At the HSE03 level, monoclinic YInAl2N4 [P2/m, #10] shows a computed minimum vertical band gap of 2.472 eV.
According to HSE06@PBE, tetragonal CdSnO2 [P4mm, #99] has a computed minimum vertical band gap of 1.457 eV.
According to HSE, a 2D slab of GeSb2SeTe3 has a computed minimum vertical band gap of 1.127 eV.
At the GGA-PBEsol level, rhombohedral SnSi3O8 [R3m, #160] shows a computed minimum vertical band gap of 3.226 eV.
According to LDA, monoclinic SnGeO4 [P21/c, #14] has a computed minimum vertical band gap of 0.478 eV.
At the rev-vdW-DF2 level, orthorhombic arsenic(III) chloride (AsCl3) [P212121, #19] shows a computed minimum vertical band gap of 3.906 eV.
According to HSE06@PBE, orthorhombic HfSnGe2O8 [Cmm2, #35] (+1.5% biaxial strain in the (001) plane) has a computed minimum vertical band gap of 3.436 eV.
At the LDA level, cubic cesium tin bromide [Pm-3m, #221] shows a computed minimum vertical band gap of 0.243 eV.
At the GLLB-SC level, a 2D slab of Al2NCl shows a computed minimum vertical band gap of 4.517 eV.
At the HSE06@PBE level, orthorhombic Ca3PSb [Pmm2, #25] (-2.25% biaxial strain in the (010) plane, other dimensions held) shows a computed minimum vertical band gap of 0.801 eV.
According to PBE0, tetragonal PZT 50/50 (Pb2ZrTiO6) [P4mm, #99] has a computed minimum vertical band gap of 4.728 eV.
According to RPBE, trigonal CdZnSSe [P3m1, #156] (+3.38% shear strain between [0001] and [11-20]) has a computed minimum vertical band gap of 0.672 eV. As measured, Cd0.5Zn0.5S0.5Se0.5 (wurtzite, P63mc) has a band gap of 2.43 eV (film, 300 K, optical transmission).
At the r2SCAN+D3(BJ) level, tetragonal CdZnO2 [P-4m2, #115] (-1.2% biaxial strain in the (001) plane) shows a computed minimum vertical band gap of 0.333 eV.
At the mBJ level, rhombohedral Y3AlO6 [R3, #146] (-3.6% uniaxial strain along [11-20], other dimensions held) shows a computed minimum vertical band gap of 6.258 eV.
At the revPBE level, 2H-germanium carbide (at 4.5 GPa) shows a computed minimum vertical band gap of 3.124 eV.
According to r²SCAN, c-indium(III) oxide has a computed minimum vertical band gap of 1.431 eV. In the lab, In2O3 (Ia-3) shows an optical gap of 3.7 eV (roughly, the onset of strong absorption, above a weak onset, at an unstated temperature).
At the HSE06@PBE level, trigonal WMoS2Se2 [P3m1, #156] (+1% biaxial strain in the (0001) plane) shows a computed minimum vertical band gap of 1.992 eV. When WMoS2Se2 (alloy, P63/mmc) is measured, the optical gap is 1.74 eV (nanostructure, UV-Vis absorbance).
At the r²SCAN level, 2H-silicon carbide [P63mc, #186] (+1% biaxial strain in the (0001) plane) shows a computed minimum vertical band gap of 4.261 eV. Experiment gives unstrained SiC (3C, F-43m) a smallest direct gap of 6.0 eV (298 K).
At the HSE06@PBE level, InOBr [Pmmn] shows a computed minimum vertical band gap of 3.268 eV.
At the HSE06@PBE level, tetragonal BaSrHf2O6 [P4/mmm, #123] shows a computed minimum vertical band gap of 5.685 eV.
At the GW (G0W0@PBE) level, half-Heusler HfNiSi (at 8 GPa) shows a computed minimum vertical band gap of 1.838 eV.
According to PW91, ScInAl4N6 [Cm] (+1.5% biaxial strain in the (010) plane) has a computed minimum vertical band gap of 2.931 eV.
According to HSE, orthorhombic HfZr2TiO8 [Cmmm, #65] has a computed minimum vertical band gap of 4.156 eV.
According to HSEsol, YSc2N3 [Immm] (-0.5% uniaxial strain along [100]) has a computed minimum vertical band gap of 1.451 eV.